DFT results

Compound & Symmetry & System & Functional & Result & experiment \\
\hline
TaWCo6 & Fm-3m & - & PBEsol & volume 11.3 Å³/atom & - \\
1T-tantalum diselenide & P3̄m1 & (0001)-plane biaxial strain: -2% & PBE+D3(BJ) & lowest optical phonon at the zone centre (negative if imaginary) 157.0 cm⁻¹ & - \\
ReMo₃Se₈ & Pmm2 & at the lattice parameters of Mo₃ReS₈ & TPSS & density of states within about 0.4 eV of the Fermi level 0.226 states/eV per atom & - \\
cubic perovskite silver tantalate & - & - & r²SCAN & volume 12.4 Å³/atom & AgTaO3 (R3c): volume = 12.10 Å³/atom (diffraction) \\